DFT results

Q: What does Boltzmann equation in PET-MAD, on a structure that the potential relaxed and DFT didn't give for Ca2Lu3In3Se8 (R-3m) (temperature: 300)?
A: The MLIP-BTE fraction of phonon thermal conductivity arising from intermode tunneling at 300 K is 17.05 %, the τ_4ph⁻¹/τ_tot⁻¹ for heat-carrying phonons at T = 300 K (machine-learned potential, Boltzmann equation) is 16.3 %, the phonon mean free path at 50% cumulative lattice thermal conductivity at 300 K (BTE, machine-learning potential) is 17.5 nm, the a-axis lattice thermal conductivity at 300 K (BTE, machine-learned potential) is 1.37 W/m·K, the lattice thermal conductivity along the b axis at 300 K from the Boltzmann transport equation with a machine-learning potential is 1.37 W/m·K and the c-axis phonon thermal conductivity κph at T = 300 K (Boltzmann transport equation, MLFF) is 1.26 W/m·K.

Q: What does Boltzmann equation in PET-MAD, on a structure that the potential relaxed and DFT didn't give for rhombohedral Nb₂RuRhGeAs (R3m) (temperature: 300, grain: 20)?
A: The MLIP-BTE fraction of phonon thermal conductivity arising from intermode tunneling at 300 K is 0.36 %, the τ_4ph⁻¹/τ_tot⁻¹ for heat-carrying phonons at T = 300 K (machine-learned potential, Boltzmann equation) is 4.8 %, the phonon mean free path at 50% cumulative lattice thermal conductivity at 300 K (BTE, machine-learning potential) is 58.4 nm, the a-axis lattice thermal conductivity at 300 K (BTE, machine-learned potential) is 28.71 W/m·K, the lattice thermal conductivity along the b axis at 300 K from the Boltzmann transport equation with a machine-learning potential is 28.71 W/m·K and the c-axis phonon thermal conductivity κph at T = 300 K (Boltzmann transport equation, MLFF) is 25.26 W/m·K.

Q: What does Boltzmann equation in PET-MAD, on a structure that the potential relaxed and DFT didn't give for Sn3TeSe2 (P21/c) (temperature: 300)?
A: The MLIP-BTE fraction of phonon thermal conductivity arising from intermode tunneling at 300 K is 10.31 %, the τ_4ph⁻¹/τ_tot⁻¹ for heat-carrying phonons at T = 300 K (machine-learned potential, Boltzmann equation) is 10.9 %, the phonon mean free path at 50% cumulative lattice thermal conductivity at 300 K (BTE, machine-learning potential) is 13.6 nm, the a-axis lattice thermal conductivity at 300 K (BTE, machine-learned potential) is 1.43 W/m·K, the lattice thermal conductivity along the b axis at 300 K from the Boltzmann transport equation with a machine-learning potential is 0.44 W/m·K and the c-axis phonon thermal conductivity κph at T = 300 K (Boltzmann transport equation, MLFF) is 1.40 W/m·K.

Task: estimate the Boltzmann equation in PET-MAD, on a structure that the potential relaxed and DFT didn't result for trigonal lanthanum oxide (P3̄m1) (temperature: 300).
Answer: MLIP-BTE fraction of phonon thermal conductivity arising from intermode tunneling at 300 K 7.52 %, τ_4ph⁻¹/τ_tot⁻¹ for heat-carrying phonons at T = 300 K (machine-learned potential, Boltzmann equation) 14.2 %, phonon mean free path at 50% cumulative lattice thermal conductivity at 300 K (BTE, machine-learning potential) 7.6 nm, a-axis lattice thermal conductivity at 300 K (BTE, machine-learned potential) 3.88 W/m·K, lattice thermal conductivity along the b axis at 300 K from the Boltzmann transport equation with a machine-learning potential 3.88 W/m·K and c-axis phonon thermal conductivity κph at T = 300 K (Boltzmann transport equation, MLFF) 3.17 W/m·K

Task: estimate the Boltzmann equation in PET-MAD, on a structure that the potential relaxed and DFT didn't result for triclinic Mg₄Zr₁₅O₃₄ (P1̄) (temperature: 300).
Answer: MLIP-BTE fraction of phonon thermal conductivity arising from intermode tunneling at 300 K 66.88 %, τ_4ph⁻¹/τ_tot⁻¹ for heat-carrying phonons at T = 300 K (machine-learned potential, Boltzmann equation) 7.4 %, phonon mean free path at 50% cumulative lattice thermal conductivity at 300 K (BTE, machine-learning potential) 1.6 nm, a-axis lattice thermal conductivity at 300 K (BTE, machine-learned potential) 1.67 W/m·K, lattice thermal conductivity along the b axis at 300 K from the Boltzmann transport equation with a machine-learning potential 1.62 W/m·K and c-axis phonon thermal conductivity κph at T = 300 K (Boltzmann transport equation, MLFF) 1.65 W/m·K

Task: estimate the Boltzmann equation in PET-MAD, on a structure that the potential relaxed and DFT didn't result for layered LiCoO2 (R-3m) (temperature: 300).
Answer: MLIP-BTE fraction of phonon thermal conductivity arising from intermode tunneling at 300 K 1.00 %, τ_4ph⁻¹/τ_tot⁻¹ for heat-carrying phonons at T = 300 K (machine-learned potential, Boltzmann equation) 16.0 %, phonon mean free path at 50% cumulative lattice thermal conductivity at 300 K (BTE, machine-learning potential) 21.8 nm, a-axis lattice thermal conductivity at 300 K (BTE, machine-learned potential) 31.54 W/m·K, lattice thermal conductivity along the b axis at 300 K from the Boltzmann transport equation with a machine-learning potential 31.54 W/m·K and c-axis phonon thermal conductivity κph at T = 300 K (Boltzmann transport equation, MLFF) 6.81 W/m·K
In experiments on it, the thermal conductivity is 4 W/(m K) (polycrystal, 280 K, steady-state).

Q: What does Boltzmann equation in PET-MAD, on a structure that the potential relaxed and DFT didn't give for GeO2 (Pmn21) (temperature: 300)?
A: The MLIP-BTE fraction of phonon thermal conductivity arising from intermode tunneling at 300 K is 3.27 %, the τ_4ph⁻¹/τ_tot⁻¹ for heat-carrying phonons at T = 300 K (machine-learned potential, Boltzmann equation) is 2.5 %, the phonon mean free path at 50% cumulative lattice thermal conductivity at 300 K (BTE, machine-learning potential) is 50.9 nm, the a-axis lattice thermal conductivity at 300 K (BTE, machine-learned potential) is 35.15 W/m·K, the lattice thermal conductivity along the b axis at 300 K from the Boltzmann transport equation with a machine-learning potential is 13.55 W/m·K and the c-axis phonon thermal conductivity κph at T = 300 K (Boltzmann transport equation, MLFF) is 20.73 W/m·K.
As measured, GeO2 (P42/mnm) has a thermal conductivity of 52.9 W/(m K) (film, 1100 nm, along c, 300 K, time-domain thermoreflectance).

Q: What does Boltzmann equation in PET-MAD, on a structure that the potential relaxed and DFT didn't give for AlN (F-43m) (temperature: 300, grain: 20)?
A: The MLIP-BTE fraction of phonon thermal conductivity arising from intermode tunneling at 300 K is 0.64 %, the τ_4ph⁻¹/τ_tot⁻¹ for heat-carrying phonons at T = 300 K (machine-learned potential, Boltzmann equation) is 2.4 %, the phonon mean free path at 50% cumulative lattice thermal conductivity at 300 K (BTE, machine-learning potential) is 151.5 nm, the a-axis lattice thermal conductivity at 300 K (BTE, machine-learned potential) is 289.11 W/m·K, the lattice thermal conductivity along the b axis at 300 K from the Boltzmann transport equation with a machine-learning potential is 289.11 W/m·K and the c-axis phonon thermal conductivity κph at T = 300 K (Boltzmann transport equation, MLFF) is 289.11 W/m·K.
Measurements on AlN (P63mc) find a thermal conductivity of 285 W/(m K) (300 K) and a thermal conductivity of 250 W/(m K) (ceramic).

Task: estimate the Boltzmann equation in PET-MAD, on a structure that the potential relaxed and DFT didn't result for hexagonal Mg₂Mo₃O₈ (P6₃mc) (temperature: 300).
Answer: MLIP-BTE fraction of phonon thermal conductivity arising from intermode tunneling at 300 K 2.05 %, τ_4ph⁻¹/τ_tot⁻¹ for heat-carrying phonons at T = 300 K (machine-learned potential, Boltzmann equation) 2.9 %, phonon mean free path at 50% cumulative lattice thermal conductivity at 300 K (BTE, machine-learning potential) 72.7 nm, a-axis lattice thermal conductivity at 300 K (BTE, machine-learned potential) 20.29 W/m·K, lattice thermal conductivity along the b axis at 300 K from the Boltzmann transport equation with a machine-learning potential 20.29 W/m·K and c-axis phonon thermal conductivity κph at T = 300 K (Boltzmann transport equation, MLFF) 9.31 W/m·K

Task: estimate the Boltzmann equation in PET-MAD, on a structure that the potential relaxed and DFT didn't result for rhombohedral lithium aluminate (R3̄m) (temperature: 300).
Answer: MLIP-BTE fraction of phonon thermal conductivity arising from intermode tunneling at 300 K 1.86 %, τ_4ph⁻¹/τ_tot⁻¹ for heat-carrying phonons at T = 300 K (machine-learned potential, Boltzmann equation) 14.2 %, phonon mean free path at 50% cumulative lattice thermal conductivity at 300 K (BTE, machine-learning potential) 15.1 nm, a-axis lattice thermal conductivity at 300 K (BTE, machine-learned potential) 29.85 W/m·K, lattice thermal conductivity along the b axis at 300 K from the Boltzmann transport equation with a machine-learning potential 29.85 W/m·K and c-axis phonon thermal conductivity κph at T = 300 K (Boltzmann transport equation, MLFF) 10.50 W/m·K
When LiAlO2 (P41212) is measured, the thermal conductivity is 13.5 W/(m K) (300 K, experimental value quoted from Ortiz et al.).

Task: estimate the Boltzmann equation in PET-MAD, on a structure that the potential relaxed and DFT didn't result for tetragonal zinc oxide (P4₂/mnm) (temperature: 300).
Answer: MLIP-BTE fraction of phonon thermal conductivity arising from intermode tunneling at 300 K 0.66 %, τ_4ph⁻¹/τ_tot⁻¹ for heat-carrying phonons at T = 300 K (machine-learned potential, Boltzmann equation) 9.3 %, phonon mean free path at 50% cumulative lattice thermal conductivity at 300 K (BTE, machine-learning potential) 101.4 nm, a-axis lattice thermal conductivity at 300 K (BTE, machine-learned potential) 25.71 W/m·K, lattice thermal conductivity along the b axis at 300 K from the Boltzmann transport equation with a machine-learning potential 25.71 W/m·K and c-axis phonon thermal conductivity κph at T = 300 K (Boltzmann transport equation, MLFF) 32.47 W/m·K
Experimentally, ZnO (P63mc) has a thermal conductivity of 55 W/(m K) (along c, 295 K, time-domain thermoreflectance). Experimentally, ZnO (wurtzite, P63mc) has a thermal conductivity of 60 W/(m K) (in the basal plane).

Task: estimate the Boltzmann equation in PET-MAD, on a structure that the potential relaxed and DFT didn't result for orthorhombic CuPdO₂ (Pmmm) (temperature: 300).
Answer: MLIP-BTE fraction of phonon thermal conductivity arising from intermode tunneling at 300 K 0.30 %, τ_4ph⁻¹/τ_tot⁻¹ for heat-carrying phonons at T = 300 K (machine-learned potential, Boltzmann equation) 8.3 %, phonon mean free path at 50% cumulative lattice thermal conductivity at 300 K (BTE, machine-learning potential) 70.8 nm, a-axis lattice thermal conductivity at 300 K (BTE, machine-learned potential) 31.48 W/m·K, lattice thermal conductivity along the b axis at 300 K from the Boltzmann transport equation with a machine-learning potential 58.06 W/m·K and c-axis phonon thermal conductivity κph at T = 300 K (Boltzmann transport equation, MLFF) 34.48 W/m·K

Task: estimate the Boltzmann equation in PET-MAD, on a structure that the potential relaxed and DFT didn't result for CuGeF6 (P-1) (temperature: 300).
Answer: MLIP-BTE fraction of phonon thermal conductivity arising from intermode tunneling at 300 K 7.67 %, τ_4ph⁻¹/τ_tot⁻¹ for heat-carrying phonons at T = 300 K (machine-learned potential, Boltzmann equation) 13.8 %, phonon mean free path at 50% cumulative lattice thermal conductivity at 300 K (BTE, machine-learning potential) 12.5 nm, a-axis lattice thermal conductivity at 300 K (BTE, machine-learned potential) 4.00 W/m·K, lattice thermal conductivity along the b axis at 300 K from the Boltzmann transport equation with a machine-learning potential 3.94 W/m·K and c-axis phonon thermal conductivity κph at T = 300 K (Boltzmann transport equation, MLFF) 6.03 W/m·K

Q: What does Boltzmann equation in PET-MAD, on a structure that the potential relaxed and DFT didn't give for MoFe2Si5 (P-4n2) (temperature: 300)?
A: The MLIP-BTE fraction of phonon thermal conductivity arising from intermode tunneling at 300 K is 33.34 %, the τ_4ph⁻¹/τ_tot⁻¹ for heat-carrying phonons at T = 300 K (machine-learned potential, Boltzmann equation) is 10.8 %, the phonon mean free path at 50% cumulative lattice thermal conductivity at 300 K (BTE, machine-learning potential) is 10.0 nm, the a-axis lattice thermal conductivity at 300 K (BTE, machine-learned potential) is 2.12 W/m·K, the lattice thermal conductivity along the b axis at 300 K from the Boltzmann transport equation with a machine-learning potential is 2.12 W/m·K and the c-axis phonon thermal conductivity κph at T = 300 K (Boltzmann transport equation, MLFF) is 1.97 W/m·K.

Task: estimate the Boltzmann equation in PET-OMat, on a structure that the potential relaxed and DFT didn't result for orthorhombic FeSn₂SbO₈ (Immm) (temperature: 300).
Answer: MLIP-BTE fraction of phonon thermal conductivity arising from intermode tunneling at 300 K 1.59 %, τ_4ph⁻¹/τ_tot⁻¹ for heat-carrying phonons at T = 300 K (machine-learned potential, Boltzmann equation) 3.4 %, phonon mean free path at 50% cumulative lattice thermal conductivity at 300 K (BTE, machine-learning potential) 65.4 nm, a-axis lattice thermal conductivity at 300 K (BTE, machine-learned potential) 21.20 W/m·K, lattice thermal conductivity along the b axis at 300 K from the Boltzmann transport equation with a machine-learning potential 20.03 W/m·K and c-axis phonon thermal conductivity κph at T = 300 K (Boltzmann transport equation, MLFF) 28.91 W/m·K

Q: What does Boltzmann equation in PET-MAD, on a structure that the potential relaxed and DFT didn't give for orthorhombic MgZn₂O₃ (Cmc2₁) (temperature: 300)?
A: The MLIP-BTE fraction of phonon thermal conductivity arising from intermode tunneling at 300 K is 0.74 %, the τ_4ph⁻¹/τ_tot⁻¹ for heat-carrying phonons at T = 300 K (machine-learned potential, Boltzmann equation) is 7.0 %, the phonon mean free path at 50% cumulative lattice thermal conductivity at 300 K (BTE, machine-learning potential) is 129.4 nm, the a-axis lattice thermal conductivity at 300 K (BTE, machine-learned potential) is 23.12 W/m·K, the lattice thermal conductivity along the b axis at 300 K from the Boltzmann transport equation with a machine-learning potential is 25.36 W/m·K and the c-axis phonon thermal conductivity κph at T = 300 K (Boltzmann transport equation, MLFF) is 30.45 W/m·K.

Task: estimate the Boltzmann equation in PET-MAD, on a structure that the potential relaxed and DFT didn't result for ZnBeSe2 (I-42d) (temperature: 300).
Answer: MLIP-BTE fraction of phonon thermal conductivity arising from intermode tunneling at 300 K 0.87 %, τ_4ph⁻¹/τ_tot⁻¹ for heat-carrying phonons at T = 300 K (machine-learned potential, Boltzmann equation) 7.9 %, phonon mean free path at 50% cumulative lattice thermal conductivity at 300 K (BTE, machine-learning potential) 165.1 nm, a-axis lattice thermal conductivity at 300 K (BTE, machine-learned potential) 18.72 W/m·K, lattice thermal conductivity along the b axis at 300 K from the Boltzmann transport equation with a machine-learning potential 18.72 W/m·K and c-axis phonon thermal conductivity κph at T = 300 K (Boltzmann transport equation, MLFF) 17.67 W/m·K

Task: estimate the Boltzmann equation in PET-MAD, on a structure that the potential relaxed and DFT didn't result for cubic K₆Cd₃V₄S₁₆ (I4̄3d) (temperature: 300).
Answer: MLIP-BTE fraction of phonon thermal conductivity arising from intermode tunneling at 300 K 42.72 %, τ_4ph⁻¹/τ_tot⁻¹ for heat-carrying phonons at T = 300 K (machine-learned potential, Boltzmann equation) 11.1 %, phonon mean free path at 50% cumulative lattice thermal conductivity at 300 K (BTE, machine-learning potential) 22.0 nm, a-axis lattice thermal conductivity at 300 K (BTE, machine-learned potential) 0.51 W/m·K, lattice thermal conductivity along the b axis at 300 K from the Boltzmann transport equation with a machine-learning potential 0.51 W/m·K and c-axis phonon thermal conductivity κph at T = 300 K (Boltzmann transport equation, MLFF) 0.51 W/m·K

Q: What does Boltzmann equation in PET-MAD, on a structure that the potential relaxed and DFT didn't give for hexagonal YHSe (P6̄m2) (temperature: 300, grain: 20)?
A: The MLIP-BTE fraction of phonon thermal conductivity arising from intermode tunneling at 300 K is 0.15 %, the τ_4ph⁻¹/τ_tot⁻¹ for heat-carrying phonons at T = 300 K (machine-learned potential, Boltzmann equation) is 12.5 %, the phonon mean free path at 50% cumulative lattice thermal conductivity at 300 K (BTE, machine-learning potential) is 38.4 nm, the a-axis lattice thermal conductivity at 300 K (BTE, machine-learned potential) is 17.23 W/m·K, the lattice thermal conductivity along the b axis at 300 K from the Boltzmann transport equation with a machine-learning potential is 17.23 W/m·K and the c-axis phonon thermal conductivity κph at T = 300 K (Boltzmann transport equation, MLFF) is 21.25 W/m·K.

Task: estimate the Boltzmann equation in PET-MAD, on a structure that the potential relaxed and DFT didn't result for orthorhombic MgZnNI (Pbca) (temperature: 300).
Answer: MLIP-BTE fraction of phonon thermal conductivity arising from intermode tunneling at 300 K 56.12 %, τ_4ph⁻¹/τ_tot⁻¹ for heat-carrying phonons at T = 300 K (machine-learned potential, Boltzmann equation) 13.8 %, phonon mean free path at 50% cumulative lattice thermal conductivity at 300 K (BTE, machine-learning potential) 1.5 nm, a-axis lattice thermal conductivity at 300 K (BTE, machine-learned potential) 0.82 W/m·K, lattice thermal conductivity along the b axis at 300 K from the Boltzmann transport equation with a machine-learning potential 0.62 W/m·K and c-axis phonon thermal conductivity κph at T = 300 K (Boltzmann transport equation, MLFF) 0.60 W/m·K

Task: estimate the Boltzmann equation in PET-MAD, on a structure that the potential relaxed and DFT didn't result for HfNb3O6 (R-3) (temperature: 300, grain: 50).
Answer: MLIP-BTE fraction of phonon thermal conductivity arising from intermode tunneling at 300 K 2.48 %, τ_4ph⁻¹/τ_tot⁻¹ for heat-carrying phonons at T = 300 K (machine-learned potential, Boltzmann equation) 3.3 %, phonon mean free path at 50% cumulative lattice thermal conductivity at 300 K (BTE, machine-learning potential) 90.4 nm, a-axis lattice thermal conductivity at 300 K (BTE, machine-learned potential) 7.30 W/m·K, lattice thermal conductivity along the b axis at 300 K from the Boltzmann transport equation with a machine-learning potential 7.30 W/m·K and c-axis phonon thermal conductivity κph at T = 300 K (Boltzmann transport equation, MLFF) 9.58 W/m·K

Q: What does Boltzmann equation in PET-OMat, on a structure that the potential relaxed and DFT didn't give for NiAl2GeO6 (R3) (temperature: 300)?
A: The MLIP-BTE fraction of phonon thermal conductivity arising from intermode tunneling at 300 K is 2.90 %, the τ_4ph⁻¹/τ_tot⁻¹ for heat-carrying phonons at T = 300 K (machine-learned potential, Boltzmann equation) is 2.3 %, the phonon mean free path at 50% cumulative lattice thermal conductivity at 300 K (BTE, machine-learning potential) is 50.7 nm, the a-axis lattice thermal conductivity at 300 K (BTE, machine-learned potential) is 14.14 W/m·K, the lattice thermal conductivity along the b axis at 300 K from the Boltzmann transport equation with a machine-learning potential is 14.14 W/m·K and the c-axis phonon thermal conductivity κph at T = 300 K (Boltzmann transport equation, MLFF) is 13.05 W/m·K.

Task: estimate the Boltzmann equation in PET-MAD, on a structure that the potential relaxed and DFT didn't result for tetragonal lithium gallate (I4̄2d) (temperature: 300).
Answer: MLIP-BTE fraction of phonon thermal conductivity arising from intermode tunneling at 300 K 1.06 %, τ_4ph⁻¹/τ_tot⁻¹ for heat-carrying phonons at T = 300 K (machine-learned potential, Boltzmann equation) 4.6 %, phonon mean free path at 50% cumulative lattice thermal conductivity at 300 K (BTE, machine-learning potential) 68.6 nm, a-axis lattice thermal conductivity at 300 K (BTE, machine-learned potential) 18.66 W/m·K, lattice thermal conductivity along the b axis at 300 K from the Boltzmann transport equation with a machine-learning potential 18.66 W/m·K and c-axis phonon thermal conductivity κph at T = 300 K (Boltzmann transport equation, MLFF) 26.56 W/m·K
As measured, LiGaO2 (Pna21) has a thermal conductivity of 17 W/(m K) (single crystal, 295 K, 3-omega).

Task: estimate the Boltzmann equation in PET-MAD, on a structure that the potential relaxed and DFT didn't result for orthorhombic ordered Mg₀.₅Zn₀.₅O (Pna2₁) (temperature: 300, grain: 20).
Answer: MLIP-BTE fraction of phonon thermal conductivity arising from intermode tunneling at 300 K 1.08 %, τ_4ph⁻¹/τ_tot⁻¹ for heat-carrying phonons at T = 300 K (machine-learned potential, Boltzmann equation) 5.7 %, phonon mean free path at 50% cumulative lattice thermal conductivity at 300 K (BTE, machine-learning potential) 128.9 nm, a-axis lattice thermal conductivity at 300 K (BTE, machine-learned potential) 24.37 W/m·K, lattice thermal conductivity along the b axis at 300 K from the Boltzmann transport equation with a machine-learning potential 22.42 W/m·K and c-axis phonon thermal conductivity κph at T = 300 K (Boltzmann transport equation, MLFF) 27.77 W/m·K

Q: What does Boltzmann equation in PET-MAD, on a structure that the potential relaxed and DFT didn't give for orthorhombic CsNaMgBr₃Cl (Pmc2₁) (temperature: 300)?
A: The MLIP-BTE fraction of phonon thermal conductivity arising from intermode tunneling at 300 K is 36.92 %, the τ_4ph⁻¹/τ_tot⁻¹ for heat-carrying phonons at T = 300 K (machine-learned potential, Boltzmann equation) is 11.9 %, the phonon mean free path at 50% cumulative lattice thermal conductivity at 300 K (BTE, machine-learning potential) is 4.1 nm, the a-axis lattice thermal conductivity at 300 K (BTE, machine-learned potential) is 0.88 W/m·K, the lattice thermal conductivity along the b axis at 300 K from the Boltzmann transport equation with a machine-learning potential is 0.33 W/m·K and the c-axis phonon thermal conductivity κph at T = 300 K (Boltzmann transport equation, MLFF) is 0.35 W/m·K.

Task: estimate the Boltzmann equation in PET-OMat, on a structure that the potential relaxed and DFT didn't result for rhombohedral MgMnB₂O₆ (R3̄) (temperature: 300).
Answer: MLIP-BTE fraction of phonon thermal conductivity arising from intermode tunneling at 300 K 2.00 %, τ_4ph⁻¹/τ_tot⁻¹ for heat-carrying phonons at T = 300 K (machine-learned potential, Boltzmann equation) 4.0 %, phonon mean free path at 50% cumulative lattice thermal conductivity at 300 K (BTE, machine-learning potential) 33.5 nm, a-axis lattice thermal conductivity at 300 K (BTE, machine-learned potential) 21.24 W/m·K, lattice thermal conductivity along the b axis at 300 K from the Boltzmann transport equation with a machine-learning potential 21.24 W/m·K and c-axis phonon thermal conductivity κph at T = 300 K (Boltzmann transport equation, MLFF) 11.64 W/m·K

Q: What does Boltzmann equation in PET-MAD, on a structure that the potential relaxed and DFT didn't give for tetragonal magnesium germanium nitride (I4̄2d) (temperature: 300)?
A: The MLIP-BTE fraction of phonon thermal conductivity arising from intermode tunneling at 300 K is 0.60 %, the τ_4ph⁻¹/τ_tot⁻¹ for heat-carrying phonons at T = 300 K (machine-learned potential, Boltzmann equation) is 1.7 %, the phonon mean free path at 50% cumulative lattice thermal conductivity at 300 K (BTE, machine-learning potential) is 157.0 nm, the a-axis lattice thermal conductivity at 300 K (BTE, machine-learned potential) is 61.41 W/m·K, the lattice thermal conductivity along the b axis at 300 K from the Boltzmann transport equation with a machine-learning potential is 61.41 W/m·K and the c-axis phonon thermal conductivity κph at T = 300 K (Boltzmann transport equation, MLFF) is 64.19 W/m·K.

Q: What does Boltzmann equation in PET-MAD, on a structure that the potential relaxed and DFT didn't give for rhombohedral RhIrS₃ (R3̄) (temperature: 300)?
A: The MLIP-BTE fraction of phonon thermal conductivity arising from intermode tunneling at 300 K is 0.46 %, the τ_4ph⁻¹/τ_tot⁻¹ for heat-carrying phonons at T = 300 K (machine-learned potential, Boltzmann equation) is 1.8 %, the phonon mean free path at 50% cumulative lattice thermal conductivity at 300 K (BTE, machine-learning potential) is 128.5 nm, the a-axis lattice thermal conductivity at 300 K (BTE, machine-learned potential) is 20.00 W/m·K, the lattice thermal conductivity along the b axis at 300 K from the Boltzmann transport equation with a machine-learning potential is 20.00 W/m·K and the c-axis phonon thermal conductivity κph at T = 300 K (Boltzmann transport equation, MLFF) is 17.02 W/m·K.

Q: What does Boltzmann equation in PET-MAD, on a structure that the potential relaxed and DFT didn't give for orthorhombic KNaLiP₇ (P2₁2₁2₁) (temperature: 300)?
A: The MLIP-BTE fraction of phonon thermal conductivity arising from intermode tunneling at 300 K is 47.00 %, the τ_4ph⁻¹/τ_tot⁻¹ for heat-carrying phonons at T = 300 K (machine-learned potential, Boltzmann equation) is 16.0 %, the phonon mean free path at 50% cumulative lattice thermal conductivity at 300 K (BTE, machine-learning potential) is 5.4 nm, the a-axis lattice thermal conductivity at 300 K (BTE, machine-learned potential) is 0.27 W/m·K, the lattice thermal conductivity along the b axis at 300 K from the Boltzmann transport equation with a machine-learning potential is 0.44 W/m·K and the c-axis phonon thermal conductivity κph at T = 300 K (Boltzmann transport equation, MLFF) is 0.40 W/m·K.

Task: estimate the Boltzmann equation in PET-OMat, on a structure that the potential relaxed and DFT didn't result for trigonal Ba₄Ni₃O₉ (P321) (temperature: 300).
Answer: MLIP-BTE fraction of phonon thermal conductivity arising from intermode tunneling at 300 K 37.82 %, τ_4ph⁻¹/τ_tot⁻¹ for heat-carrying phonons at T = 300 K (machine-learned potential, Boltzmann equation) 6.8 %, phonon mean free path at 50% cumulative lattice thermal conductivity at 300 K (BTE, machine-learning potential) 14.1 nm, a-axis lattice thermal conductivity at 300 K (BTE, machine-learned potential) 0.94 W/m·K, lattice thermal conductivity along the b axis at 300 K from the Boltzmann transport equation with a machine-learning potential 0.94 W/m·K and c-axis phonon thermal conductivity κph at T = 300 K (Boltzmann transport equation, MLFF) 1.64 W/m·K

Task: estimate the Boltzmann equation in PET-MAD, on a structure that the potential relaxed and DFT didn't result for orthorhombic KTlZnSiTe₄ (I222) (temperature: 300).
Answer: MLIP-BTE fraction of phonon thermal conductivity arising from intermode tunneling at 300 K 23.22 %, τ_4ph⁻¹/τ_tot⁻¹ for heat-carrying phonons at T = 300 K (machine-learned potential, Boltzmann equation) 29.4 %, phonon mean free path at 50% cumulative lattice thermal conductivity at 300 K (BTE, machine-learning potential) 2.8 nm, a-axis lattice thermal conductivity at 300 K (BTE, machine-learned potential) 0.21 W/m·K, lattice thermal conductivity along the b axis at 300 K from the Boltzmann transport equation with a machine-learning potential 0.23 W/m·K and c-axis phonon thermal conductivity κph at T = 300 K (Boltzmann transport equation, MLFF) 0.73 W/m·K

Task: estimate the Boltzmann equation in PET-MAD, on a structure that the potential relaxed and DFT didn't result for rhombohedral Sr₃B₂O₆ (R3̄c) (temperature: 300).
Answer: MLIP-BTE fraction of phonon thermal conductivity arising from intermode tunneling at 300 K 41.14 %, τ_4ph⁻¹/τ_tot⁻¹ for heat-carrying phonons at T = 300 K (machine-learned potential, Boltzmann equation) 19.4 %, phonon mean free path at 50% cumulative lattice thermal conductivity at 300 K (BTE, machine-learning potential) 1.5 nm, a-axis lattice thermal conductivity at 300 K (BTE, machine-learned potential) 1.21 W/m·K, lattice thermal conductivity along the b axis at 300 K from the Boltzmann transport equation with a machine-learning potential 1.21 W/m·K and c-axis phonon thermal conductivity κph at T = 300 K (Boltzmann transport equation, MLFF) 1.02 W/m·K